First-principles data

| crystal | space group | system | functional | remark | result | experimental value |
|---|---|---|---|---|---|---|
| MnNi | #187 | - | rev-vdW-DF2 | not the ground state; doubtful | volume per atom 10.5 Å³/atom | MnNi (P4/mmm): volume 11.89 Å³/atom (diffraction) |
| AsCrO4 | #63 | - | DFT-r2SCAN | not the ground state | formation energy from the elements -1.78 eV atom⁻¹ | AsCrO4 (phase not stated): formation enthalpy -1.8347 eV/atom (298.15 K) |
| AsB | #194 | - | r2SCAN+rVV10 | - | calculated E_gap 0.00 eV | AsB (zincblende, F-43m): band gap 1.82 eV |
| F2K4Se2Sr | #123 | uniaxial strain ∥ [001]: +1.2% | PBE+D3(BJ) | - | mean lateral strain ε_lat -0.009 % | - |